First-principles data

At the GGA-PBE level, zinc-blende GaSb in F-43m (+1.5% biaxial strain in the (110) plane, other dimensions held) shows an energy relative to the unstrained cell of 4.571 meV/atom and a mean in-plane stress, positive in tension of 1.557 GPa. According to r²SCAN, rock-salt TaC in Fm-3m has a density of states within about 0.4 eV of the Fermi level of 0.301 states/eV per atom, a Drude plasma energy (mean over directions) of 8.436 eV and a resistivity times mean free path, ρλ (mean over directions) of 7.005 10⁻¹⁶ Ω m². Experiment gives TaC (Fm-3m) a plasma energy of 7.9 eV (fit to optical phase data). At the GGA-PBEsol level, hafnium diselenide in P2_1/c shows a mean distance from the Se site to its first shell of neighbours of 2.707 Å. According to GGA-PBEsol, niobium diarsenide in C2/m has a bulk modulus of 139 GPa. According to LDA (VWN), MgCaO2 in R-3m has a calculated smallest direct gap of 4.362 eV. At the PET-OMAD-S (machine-learned potential) level, MgBeSe2 in P3m1 (remark: without LO-TO splitting) shows a highest zone-center phonon of 498 cm⁻¹. According to r²SCAN, CoRuAl2 in P4/mmm (1/1 superlattice) has a volume of 12.3 Å³ per atom. According to DFT-LDA, B3 beryllium telluride has a Poisson's ratio (Hill average) of 0.225, a longitudinal speed of sound in a polycrystal of 4.815 km/s, a transverse speed of sound in a polycrystal of 2.869 km/s and an elastic Debye temperature of 340.3 K.